hcp Pd in P63/mmc; PBEsol; mean atomic volume: 14.6 Å³/atom; vs measured: Pd (Fm-3m): volume 14.71 Å³/atom (diffraction)
Ti2CrMo3 in R-3m; HSEsol; mean atomic volume: 15.3 Å³/atom
ordered AlP0.25As0.5Sb0.25 in Pmm2, orthorhombic; PET-MAD-S 1.6 (machine-learned potential); mean atomic volume: 23.8 Å³/atom
NbTaV3 in Cm, monoclinic, P = 12 GPa; PBEsol; mean atomic volume: 14.1 Å³/atom
AgBaSbSe3 in P2_1/m, monoclinic; r²SCAN; mean atomic volume: 28.4 Å³/atom
Co2C (dicobalt carbide) in Pnnm, orthorhombic, -2.4% [100] uniaxial strain; r²SCAN+rVV10; mean atomic volume: 8.7 Å³/atom; vs measured: unstrained Co2C (Pnnm): volume 9.38 Å³/atom (diffraction)
L12 Mn3Ge in Pm-3m, -1% biaxial strain in the (001) plane; HSEsol (remark: doubtful); mean atomic volume: 15.9 Å³/atom
CdGaSbTe in R3m, rhombohedral; HSE06; mean atomic volume: 31.9 Å³/atom
CsH6IrKRb in F-43m, cubic; r²SCAN+D3(BJ)-ATM; mean atomic volume: 16.4 Å³/atom
HfGeO4 in Cmmm, +2% biaxial strain in the (001) plane; WC; mean atomic volume: 11.4 Å³/atom; vs measured: unstrained HfGeO4 (I41/a): volume 10.34 Å³/atom (diffraction)
AgAs2Ba2Li in P-6m2, hexagonal; r²SCAN; mean atomic volume: 27.5 Å³/atom
Ca2Cl3N3Sr3Zn in Cm, monoclinic; optB86b-vdW+U; mean atomic volume: 19.9 Å³/atom
NaYIn2I6 in R3; r²SCAN; mean atomic volume: 43.2 Å³/atom
NiSi2 (nickel disilicide) in Fm-3m, cubic, +3% [110] uniaxial strain; optB88-vdW; mean atomic volume: 13.7 Å³/atom; vs measured: unstrained NiSi2 (Fm-3m): volume 13.17 Å³/atom (diffraction)
Se3Sr2 in I4_1md, tetragonal; HSE06; mean atomic volume: 28.4 Å³/atom
AsClSr2 in R-3m, rhombohedral, biaxially strained by +1% in the (0001) plane; SevenNet-l3i5 (machine-learned potential); mean atomic volume: 32.2 Å³/atom
Ge2NiPd2Ru in P-4m2, tetragonal; SOGGA; mean atomic volume: 14.0 Å³/atom
Al2C4NbTi5 in P3m1, trigonal; MS-B86bl; mean atomic volume: 12.9 Å³/atom
Cd2S2SnTe in P3m1, trigonal; r²SCAN+D3(BJ); mean atomic volume: 31.0 Å³/atom
NbSe4W in P2/m, monoclinic; BEEF-vdW; mean atomic volume: 23.0 Å³/atom
BaCaCdS3 in Cmcm, orthorhombic; PBEsol; mean atomic volume: 24.9 Å³/atom
rock-salt tin telluride, -0.75% [001] uniaxial strain; HISS; mean atomic volume: 32.3 Å³/atom; vs measured: unstrained SnTe (Fm-3m): volume 31.45 Å³/atom (diffraction)
N3NbVZr in Cm, monoclinic; r²SCAN+SOC; mean atomic volume: 10.6 Å³/atom
Au2BaGa2Zr in Amm2, orthorhombic; BEEF-vdW; mean atomic volume: 23.8 Å³/atom
ordered Ba1.5Sr1.5Zn in Immm, orthorhombic; WC; mean atomic volume: 38.9 Å³/atom
BInNP in R3m, rhombohedral; PET-OMAD-S (machine-learned potential); mean atomic volume: 13.7 Å³/atom
Mn3Nb2Ti in P4/mmm, tetragonal; r²SCAN; mean atomic volume: 13.9 Å³/atom
ordered CaCd0.5Zn0.5O2 in I-42m, tetragonal; HSE06; mean atomic volume: 15.6 Å³/atom
GaMn2Re in Fm-3m, cubic; HSE12 (remark: doubtful: the cells may be in different spin or electronic states, so their differences needn't come from the stated change); mean atomic volume: 12.0 Å³/atom
GeSe (germanium selenide) in Pmmn, orthorhombic; r²SCAN+rVV10; mean atomic volume: 22.7 Å³/atom; vs measured: GeSe (Pnma): volume 22.91 Å³/atom (diffraction)
AgCuInSc in F-43m, cubic; PET-OMat-S (machine-learned potential); mean atomic volume: 18.1 Å³/atom
O6Se2Sn in P2_1/c, monoclinic, biaxially strained by -1.2% in the (100) plane; HSE06; mean atomic volume: 15.1 Å³/atom